First-principles data

Task: estimate the DFT (PBEsol) result for Ge.
Answer: Poisson's ratio (Hill average) 0.212, Vickers hardness (empirical estimate) 7.248 GPa, longitudinal speed of sound in a polycrystal 4.985 km/s, transverse speed of sound in a polycrystal 3.015 km/s and elastic Debye temperature 349.7 K
In experiments on it, the Poisson's ratio is 0.278 (diamond cubic, 125 to 375 K), the Knoop hardness is 750 kgf/mm², the longitudinal speed of sound is 5400 m/s, the transverse speed of sound is 3.207 km/s (cubic, 0 K) and the Debye temperature is 366 K.

Task: estimate the PBE+D3(BJ) result for Ga2SeS (P-6m2) (-0.5% biaxial strain in the (0001) plane) (remark: without LO-TO splitting).
Answer: top optical phonon 344 cm-1
In the lab, unstrained GaSe0.5S0.5 (alloy, layered hexagonal, P63/mmc) shows a highest zone-centre phonon of 340 cm⁻¹ (Raman spectroscopy).

Q: What does DFT (PBEsol) give for F6 Na1 P1 (Fm-3m)?
A: The lowest optical phonon at the zone centre (negative if imaginary) is -30.50 cm⁻¹, the mean electronic relative permittivity is 1.672, the long-wavelength refractive index (mean over directions) is 1.293 and the birefringence (extraordinary less ordinary index) is 0.000.

Task: estimate the r2SCAN meta-GGA result for Ga2AlP3 (P3m1).
Answer: calculated band gap 1.92 eV